First-principles data

Compound	Space group	Theory	Remark	Result	observed
Sr(N$_{3}$)$_{2}$	Fddd, No. 70	r2SCAN0	-	length of lattice vector a 6.077 Å; b-axis length 11.537 Å; c 11.797 Å	a = 6.12, b = 11.546, c = 11.826 Å (single crystal, single-crystal X-ray diffraction, on the paper's own axes)
KSb	P21/c	r2SCAN-L	-	length of lattice vector a 7.203 Å; b-axis length 6.964 Å; c 13.420 Å; lattice angle β 115.00 degrees	a = 7.156, b = 6.917, c = 13.355 Å (diffraction, on the paper's own axes)
Na2Ti3O7	P21/m	HSEsol	-	length of lattice vector a 8.501 Å; b-axis length 3.755 Å; c 9.045 Å; lattice angle β 101.67 degrees	-
CsCu$_{2}$I$_{3}$	Cmcm, No. 63	BLYP	it relaxed far from the starting structure	length of lattice vector a 11.808 Å; b-axis length 15.410 Å; c 5.706 Å	a = 10.548, b = 13.172, c = 6.097 Å (diffraction, on the paper's own axes)
Y$_{5}$Si$_{3}$	P6$_{3}$/mcm, No. 193	r2SCAN	-	length of lattice vector a 8.455 Å; c 6.399 Å	a = 8.403, c = 6.303 Å (Mn5Si3 type)
orthorhombic CsPbBr3	Pnma	BLYP	-	length of lattice vector a 8.704 Å; b-axis length 12.128 Å; c 8.481 Å	a = 8.206, b = 8.258, c = 11.757 Å (orthorhombic perovskite, 300 K, Pbnm setting, powder XRD, on the paper's own axes)
TlCuSe$_{2}$	I$\bar{4}$2d, No. 122	r2SCAN0	-	length of lattice vector a 5.851 Å; c 11.807 Å	a = 5.83 Å (chalcopyrite, 300 K)
orthorhombic perovskite ScAlO$_{3}$	-	B3LYP	-	length of lattice vector a 5.238 Å; b-axis length 7.283 Å; c 4.957 Å	a = 5.231, b = 7.2, c = 4.936 Å (293 K, diffraction, on the paper's own axes)
tetragonal Ce1 Cu2 Si2	I4/mmm	r2SCAN+D3	-	length of lattice vector a 4.036 Å; c 9.864 Å	a = 4.1, c = 9.94 Å (ThCr2Si2 type)
triclinic RuP$_{4}$	-	r2SCAN	-	length of lattice vector a 4.731 Å; b-axis length 7.167 Å; c 7.544 Å; unit cell angle ∠(b, c) 111.09 degrees; lattice angle β 90.39 degrees; lattice angle γ 100.51 degrees	a = 4.713 Å (diffraction, on the paper's own axes)
kagome FeGe	-	vdW-DF2	-	length of lattice vector a 5.097 Å; c 4.208 Å	a = 5.003 Å (hexagonal, X-ray diffraction)
theta-CuAl$_{2}$	-	PBE	-	length of lattice vector a 6.052 Å; c 4.884 Å	a = 6.067, c = 4.877 Å (θ)
Na3WO4Cl	P4/nmm	RPBE	-	length of lattice vector a 7.771 Å; c 5.535 Å	a = 7.518, c = 5.36 Å (293 K, diffraction)
GaF3	R-3c	rVV10	-	length of lattice vector a 4.941 Å; c 13.358 Å	a = 5.012, c = 12.99 Å (293 K, diffraction)
AlB2-type MgB2	P6/mmm	HSE06	-	length of lattice vector a 3.075 Å; c 3.479 Å	a = 3.082, c = 3.522 Å (300 K, powder X-ray diffraction)
LaTi$_{2}$Al$_{20}$	Fd$\bar{3}$m, No. 227	vdW-DF3-opt2	-	length of lattice vector a 14.705 Å	a = 14.771 Å (298 K, diffraction)
double perovskite Cs$_{2}$NaFeCl$_{6}$	Fm$\bar{3}$m, No. 225	revPBE+D3	-	length of lattice vector a 10.436 Å	a = 10.333 Å (X-ray powder diffraction)
marcasite FeTe$_{2}$	-	HSE06	-	length of lattice vector a 5.226 Å; b-axis length 6.259 Å; c 3.889 Å	a = 5.26 Å (ε, oP6, on the paper's own axes)
BaMgF$_{4}$	Cmc2$_{1}$, No. 36	r2SCAN+D4	-	length of lattice vector a 4.120 Å; b-axis length 14.418 Å; c 5.804 Å	a = 4.127, b = 14.514, c = 5.82 Å (250 K, diffraction, on the paper's own axes)
CsInTe$_{2}$	C2/c, No. 15	r2SCAN+D3	-	length of lattice vector a 12.439 Å; b-axis length 12.439 Å; c 18.163 Å; lattice angle β 99.75 degrees	-
demicheleite-(Cl) (BiSCl)	Pnma, No. 62	r2SCAN	-	length of lattice vector a 7.937 Å; b-axis length 4.012 Å; c 10.180 Å	a = 7.7, b = 4, c = 9.87 Å (diffraction, on the paper's own axes)
AuTeI	P2$_{1}$/c, No. 14	LDA	-	length of lattice vector a 6.882 Å; b-axis length 7.593 Å; c 7.297 Å; lattice angle β 105.87 degrees	a = 7.313, b = 7.624, c = 7.255 Å (crystal structure determination, on the paper's own axes)
FeSi-type MnSi	-	rev-vdW-DF2	-	length of lattice vector a 4.504 Å	a = 4.557 Å (cubic)
antifluorite Rb2S	Fm-3m	rVV10	-	length of lattice vector a 7.745 Å	a = 7.64 Å (CaF2 type (C1))